formula & space group & method & result & measured \\
\hline
Heusler Ni2NbSn & - & r²SCAN+D3 & lattice parameter a 6.118 Å & a = 6.157 Å (experimental value quoted from Waki et al.) \\
Na2Ti3O7 (sodium trititanate) & P21/m, No. 11 & r²SCAN & lattice parameter a 8.539 Å; unit-cell parameter c 9.133 Å & - \\